When bulk PbS0.5Se0.5 (alloy, Fm-3m) is measured, the band gap is 0.33 eV (300 K). Calculations on a (11-20)-oriented Pb2SSe surface (R-3m, #166) (d_slab = 6.4 Å) with DFT (r2SCAN) yield a theoretical band gap of 0.00 eV.
With DFT (PBEsol), we obtain for the (110) surface plane of FeCo2Pt intermetallic (Pmmm, #47) (d_slab = 6.3 Å) a work function of 5.21 eV.
When SnSe (orthorhombic (GeS-type, Pnma)) is measured, the electron affinity is 4.03 eV ((100) face, photoemission plus optical absorption). With DFT (r2SCAN), we obtain for a (001)-oriented rock-salt SnSe surface (Fm-3m, #225) (d_slab = 12.0 Å) an electron affinity χ of 3.42 eV.
Calculations on the neutral point defect V_{Al} (4-fold site) in indium gallium aluminum oxide (InGaAl2O6) (Cm, #8) (30-atom cell, chemical potentials of the pure elements) with DFT (PBEsol) yield an E_form of 12.21 eV.
With vdW-DF-cx, we obtain for the (010) surface plane of lanthanum nickel carbide (LaNiC2) (Amm2, #38) (d_slab = 4.6 Å) a work function of 2.96 eV.
With DFT (PBEsol), we obtain for the neutral point defect V_{Ti} in B27 TiSi (32-atom supercell) a near-Fermi-level density of states (DOS, window half-width ≈ 0.4 eV) of 0.491 states/eV per atom.
Calculations on the point defect O_{N} in scandium nitride (ScN) (R-3m, #166) (6.25% O doping, +2% biaxial strain in the (111) plane) with DFT (PBE) yield a length of lattice vector a of 3.259 Å, a c lattice constant of 7.730 Å, an average nearest-neighbor distance at the 6-coordinate dopant site of 2.322 Å and a ΔV/V (per-atom volumes) of -0.141 %.
Calculations on a (100)-oriented PtNiGeSi surface (Pmn21, #31) (d_slab = 3.5 Å) with SevenNet-0 (machine-learned potential) yield a surface energy σ of 1.03 J/m^2.
With DFT-LDA, we obtain for scandium gallium aluminum oxide (ScGaAl2O6) (R3, #146) a theoretical widest band gap in the vicinity of the Fermi level of 4.617 eV and a theoretical energy of the lowest unoccupied state relative to the highest occupied state of 4.617 eV.
Calculations on Sb substituting for Ta in a sheet of TaS2 (1 in 12) with DFT (PBE) (remark: doubtful: it includes the strain energy of another functional's geometry) yield a substitution energy of 3.22 eV.
Calculations on a neutral Si interstitial in SiSn (P3m1) (24-atom cell, Si-rich) with DFT (PBE) (remark: doubtful: it includes the strain energy of another functional's geometry) yield an E_form of 3.11 eV.
Calculations on tungsten molybdenum selenide (WMoSe4) (Pmma, #51) with DFT-LDA (remark: doubtful: it includes the strain energy of another functional's geometry) yield a ΔHf of -0.66 eV per atom.